First-principles data

Calculations on Cu₂InGaTe₄ in I4̄, No. 82 with hybrid DFT (HSE06) yield a theoretical smallest direct gap of 1.153 eV. Experiment gives Cu2InGaTe4 (alloy, I-42d) a band gap of 1.27 eV (film, optical absorption).